DFT results

GaAl$_3$GeSb$_2$Te (#8)
functional: MACE-MPA-0 (machine-learned potential)
atomic volume: 28.6 Å³ per atom

BeTe (#129)
functional: LDA (VWN)
calculated min. direct gap: 1.882 eV
experiment: BeTe (F-43m): smallest direct gap = 4.1 eV (298 K)

Os$_2$Mg$_2$P (#127)
functional: HSEsol
atomic volume: 15.7 Å³ per atom

InBPAs (#25)
functional: LDA
transverse elastic wave velocity in the polycrystal: 2.875 km/s
Debye temperature from elastic constants: 363.7 K

hexagonal-diamond Ge (P63/mmc), -1% uniaxial strain along [1-100]
functional: PBEsol
energy difference ΔE with respect to the unstrained lattice: 0.916 meV/atom
σ (uniaxial, tension positive): -1.293 GPa

HfPtSi (P63mc)
functional: LDA
DOS within ~0.2 eV of E$_F$: 0.221 states/eV per atom

cubic antiperovskite Ca$_3$NSb, at 3 GPa
functional: PET-OMAD-S+D3(BJ) (machine-learned potential)
atomic volume: 20.3 Å³ per atom
experiment: Ca3NSb (Pm-3m) at ambient pressure: volume = 22.87 Å³/atom (diffraction)

AuTi$_2$Hf (#123)
functional: PBEsol
remark: without LO-TO splitting
ω$_{max}$(Γ): 227 1/cm

Cu$_2$SiS$_3$ (#36), (010) biaxial strain, ε = +1.5%
functional: HSE06
calculated min. direct gap: 2.566 eV
experiment: unstrained Cu2SiS3 (Cc): band gap = 2.56 eV (powder)

ZnAg$_2$SiO$_4$ (#121)
functional: MN15-L
m$_h$* (harmonic average over directions): 2.136 m_e

PtVTi$_2$ (#123)
functional: rev-vdW-DF2
enthalpy of formation: -0.55 eV atom⁻¹

Al$_2$CuV (#123)
functional: r2SCAN
density: 5.209 g/cm³
⟨d$_{NN}$⟩: 2.638 angstrom
a-axis length: 3.869 angstrom
lattice constant c: 3.587 angstrom
⟨d$_{NN}$⟩ (Cu site, 12-fold coordination): 2.671 angstrom

CdSbAs (#156)
functional: r2SCAN
remark: without LO-TO splitting
ω$_{max}$(Γ): 166 1/cm

Sn$_2$CdBeSb$_2$As$_2$ (#42)
functional: PBEsol
B$_0$: 53 GPa

CaAuZn3 (I4mm)
functional: r2SCAN
DOS within ~0.2 eV of E$_F$: 0.439 states/eV per atom

MgGeP$_2$O$_8$ (#12)
functional: B3PW91
calculated min. direct gap: 5.872 eV

ordered Ta$_{0.5}$Nb$_{0.5}$W$_{0.5}$Mo$_{0.5}$ (#139)
functional: HSE12s
DOS within ~0.4 eV of E$_F$: 0.653 states/eV per atom
highest Γ-point phonon frequency of the simulation cell: 256.8 1/cm

B$_2$NP (#26)
functional: LDA
m$_h$* (harmonic average over directions): 0.269 m_e

Bi$_2$Na$_3$SbTe$_6$ (#12)
functional: r2SCAN
enthalpy of formation: -0.61 eV atom⁻¹

CuTa$_5$ (#65)
functional: MGGAC
DOS within ~0.2 eV of E$_F$: 0.624 states/eV per atom

cubic GaN, (110) biaxial strain, ε = +1%
functional: LAK
energy difference ΔE with respect to the unstrained lattice: 2.551 meV/atom
avg. in-plane stress (+ = tension): 3.846 GPa

Ga$_2$OsTi (#216)
functional: LAK
enthalpy of formation: -0.26 eV atom⁻¹

Hf$_2$LiN$_3$ (#164)
functional: PBEsol
static dielectric constant κ: 32.3

ordered Ta$_{0.5}$Nb$_{0.5}$As$_{0.25}$P$_{0.75}$ (#8)
functional: r2SCAN
highest Γ-point phonon frequency of the simulation cell: 394.6 1/cm
mixing enthalpy with respect to Cm Nb$_4$AsP$_3$ and Cm Ta$_4$AsP$_3$: -0.440 meV/atom

Mn2Al (I4/mcm)
functional: r2SCAN
remark: not the ground state; doubtful; without LO-TO splitting
ω$_{max}$(Γ): 604 1/cm

ZrHf$_2$Se$_5$Te (#8)
functional: r2SCAN+rVV10
remark: doubtful: it includes the strain energy of another functional's geometry
enthalpy of formation: -1.46 eV atom⁻¹

ZnAu$_2$GeS$_3$Te (#8)
functional: SevenNet-0 (machine-learned potential)
remark: doubtful: it relaxed to a cell whose proportions differ from the given one's by over 8%; without LO-TO splitting
ω$_{max}$(Γ): 306 1/cm

LaBa$_3$ (#187), lattice parameters set to Ba$_3$Sr values
functional: r2SCAN
remark: without LO-TO splitting
ω$_{max}$(Γ): 72 1/cm

ordered In$_{0.5}$Al$_{0.5}$P (#115), (001) biaxial strain, ε = +3%
functional: GW (G0W0@r2SCAN)
calculated min. direct gap: 2.496 eV
experiment: In0.5Al0.5P (alloy, F-43m): smallest direct gap = 2.61 eV (film, 6e+17 carriers per cm³, p-type cladding layer in laser structure, photoreflectance)

ordered CuIn$_{0.5}$Ga$_{0.5}$S$_2$ (#82), lattice parameters set to Cu$_2$InGaSe$_4$ values
functional: GW (G0W0@PBEsol)
calculated min. direct gap: 2.453 eV

SnCuCl$_6$ (#148)
functional: SevenNet-l3i5 (machine-learned potential)
remark: doubtful: the cell is unstable against strain in DFT
elastic stiffness coefficient c$_{11}$: 25.78 GPa
elastic stiffness coefficient c$_{12}$: 21.93 GPa
elastic stiffness coefficient c$_{13}$: 19.74 GPa
elastic stiffness coefficient c$_{33}$: 59.00 GPa
elastic stiffness coefficient c$_{44}$: -3.48 GPa

InRbS$_2$ (#140)
functional: HSE06
remark: doubtful: it includes the strain energy of another functional's geometry
enthalpy of formation: -1.01 eV atom⁻¹